First-principles data

- Ta<sub>6</sub>Pd<sub>7</sub> [R-3m, #166], in the unit cell of Ta<sub>6</sub>Ni<sub>7</sub>: PET-OMat-S (machine-learned potential) shear modulus (VRH average) 128.7 GPa, E<sub>Hill</sub> 351.5 GPa, C11 659.8 GPa, C12 348.4 GPa, C13 310.6 GPa, C33 650.0 GPa
- Pt<sub>2</sub>Al [Pmma, #51], (100) in-plane biaxial strain of -2%: rMS-RPBEl theoretical E<sub>g</sub> 0.00 eV
- Si<sub>2</sub>C<sub>3</sub> [Imm2, #44], external pressure of 3 GPa: HSE06 DOS near E<sub>F</sub> (about ±0.2 eV) 0.084 states/eV per atom
- Te<sub>2</sub>O<sub>2</sub>SeS [Pm, #6], (001) in-plane biaxial strain of +1%: SevenNet-l3i5+D3(BJ) (machine-learned potential) (remark: doubtful: it relaxed to a cell whose proportions differ from the given one's by over 8%) strain energy E<sub>s</sub> 0.661 meV atom⁻¹, half-trace of the in-plane stress tensor (compression negative) 0.587 GPa
- Ta6FeBi2 [P-62m]: WC E<sub>form</sub> 0.21 eV per atom
- Ag<sub>6</sub>GeSO<sub>8</sub> [I4<sub>1</sub>/amd, #141], (001) in-plane biaxial strain of +1%: PBEsol mean atomic volume 13.6 Å^3/atom [experiment: unstrained Ag6GeSO8 (I41/amd): volume = 14.42 Å³/atom (diffraction)]
- C<sub>8</sub>H<sub>10</sub>N<sub>2</sub> [P2<sub>1</sub>/c, #14], external pressure of 6 GPa: r2SCAN+D3(BJ) mean atomic volume 6.9 Å^3/atom [experiment: C8H10N2 (P21/c) at ambient pressure: volume = 9.35 Å³/atom (295 K, diffraction)]
- MnCo<sub>4</sub>Fe<sub>4</sub> [I4/mmm, #139]: HSE06 theoretical E<sub>g</sub> 0.00 eV
- Ni<sub>3</sub>Au<sub>4</sub> [I4/mmm, #139]: EAM (force field) mean atomic volume 14.5 Å^3/atom
- La<sub>2</sub>YIn<sub>3</sub>S<sub>6</sub> [C2/m, #12], (010) in-plane biaxial strain of +2.25%: WC (remark: doubtful) effective mass of electrons 0.92 m₀
- W<sub>2</sub>MoSe<sub>6</sub> [P-6m2, #187], (0001) in-plane biaxial strain of -1.5%: GFN1-xTB (tight binding) (remark: doubtful: it relaxed to a cell whose proportions differ from the given one's by over 8%) theoretical E<sub>g</sub> 1.21 eV
- YNiPb [P63/mmc]: r2SCAN mean atomic volume 21.3 Å^3/atom
- TaNb2VN4 [Pmm2], at 3 GPa: PBEsol mean atomic volume 10.0 Å^3/atom
- BaLa<sub>2</sub>SnO<sub>6</sub> [P4/mmm, #123]: TASK theoretical E<sub>g</sub> 0.00 eV
- CdHg<sub>2</sub>Zn<sub>2</sub>S<sub>5</sub> [R3m, #160], external pressure of 4 GPa: HSE06 theoretical E<sub>g</sub> 1.35 eV
- Sr<sub>4</sub>PBiS [I4mm, #107], external pressure of 2 GPa: HSEsol theoretical smallest valence-to-conduction band gap at the same k-point 1.119 eV
- BaTiAs2 [Cmcm]: HSE12 theoretical E<sub>g</sub> 0.00 eV
- BaTi<sub>2</sub>SnO<sub>6</sub> [P4/mmm, #123]: PBEsol median optical transition energy 5.040 eV
- Mg<sub>2</sub>Pb<sub>3</sub>Se<sub>3</sub>S<sub>2</sub> [Imm2, #44], uniaxially strained by +0.75% along [100]: PBEsol hole effective mass m<sub>h</sub>* harmonically averaged over directions 0.293 m₀, strain energy E<sub>s</sub> 0.302 meV atom⁻¹, σ<sub>uniaxial</sub> (tensile > 0) 0.557 GPa
- Mn<sub>4</sub>NiAl<sub>5</sub> [P4/mmm, #123]: vdW-DF-C09 net spin moment 0.86 Bohr magnetons per atom [experiment: Ni0.2Mn0.8Al (alloy, Pm-3m): saturation moment per atom = 0.62 μB (4 K, vibrating sample magnetometry)]
- Nb<sub>3</sub>SnS<sub>5</sub>Se<sub>3</sub> [P3m1, #156], external pressure of 2 GPa: LDA DOS near E<sub>F</sub> (about ±0.4 eV) 0.500 states/eV per atom
- ZrPo [P63/mmc], +1.5% uniaxial strain along [1-100]: HSE06 (remark: without LO-TO splitting) highest Γ-point phonon frequency 177 cm^-1
- La2Pt8NiPd [P6/mmm]: MACE-MPA-0 (machine-learned potential) shear modulus (VRH average) 65.89 GPa, E<sub>Hill</sub> 175.3 GPa, maximum phonon frequency at Γ (simulation cell) 278.5 cm^-1, total energy with respect to the P-6m2-ordered phase -17.61 meV atom⁻¹, Poisson's ratio (Voigt–Reuss–Hill average) 0.331, polycrystalline longitudinal sound velocity 4.183 km/s
- Ca<sub>2</sub>Co<sub>6</sub>As<sub>5</sub> [I4/mmm, #139]: PBE theoretical band gap on the k-point mesh, which may exceed the true gap (0 if below 0.1 eV) 0.00 eV
- TiMnTe4 [C2/m], +1.6% biaxial strain in the (100) plane: r2SCAN+rVV10 mean atomic volume 27.6 Å^3/atom
- Co<sub>5</sub>CuTi<sub>6</sub> [Cmmm, #65], in the unit cell of Co<sub>5</sub>CuAl<sub>6</sub>: PBEsol mean nearest-neighbour (NN) spacing 2.447 angstrom, ⟨d⟩ from the Ti site to its 14 NNs 2.628 angstrom
- AgTmTe2 [R-3m]: PBEsol E<sub>form</sub> -0.73 eV per atom
- CrRh2Sn [I4/mmm]: MS0 (remark: doubtful: it includes the strain energy of another functional's geometry) E<sub>form</sub> -0.47 eV per atom
- C2H6Zn [P21/c], at 4 GPa: PBEsol+D3(BJ) hole effective mass m<sub>h</sub>* harmonically averaged over directions 1.398 m₀
- ZnGa<sub>2</sub>HfO<sub>6</sub> [P-6m2, #187]: LDA DOS near E<sub>F</sub> (about ±0.2 eV) 0.111 states/eV per atom
- Pt8Li [I4/mmm]: MACE-MPA-0 (machine-learned potential) E<sub>form</sub> -0.17 eV per atom
- Hf5As4 [I4/m]: HSE06 DOS near E<sub>F</sub> (about ±0.2 eV) 0.417 states/eV per atom